Simulation summary

Crystal; Space group; System; Theory; V/N [Å3/atom]; observed
In2Si2Te3S3; #8; -; BEEF-vdW; 29.1; -
AuAgF6; R-3; -; r2SCAN+SOC; 16.9; -
Y2RuNiZn; Imm2; -; PBEsol; 18.5; -
Ag2HfSe3; #44; -; MS-B86bl; 27.7; -
SrMgZnGa2; I-4m2; at 2 GPa; WC; 20.9; -
Na2ZnSiSe2S2; #5; -; PBEsol; 22.8; -
Cd3Hg2Se5; #119; -; MS1; 29.3; -
In2GaAlP3Sb; #8; +1% biaxial strain in the (001) plane; PBEsol; 25.0; -
ZrP2O6F2; #164; +1% biaxial strain in the (0001) plane; HSE06+D3(BJ); 13.7; -
InSnSb; P63mc; -1.2% uniaxial strain along [0001]; HSE06; 29.7; -
MgO; Pm-3m; -; PBEsol; 9.1; MgO (Fm-3m): volume 9.34 Å³/atom (diffraction)
Ca4SnN4; #2; -; r²SCAN; 16.6; -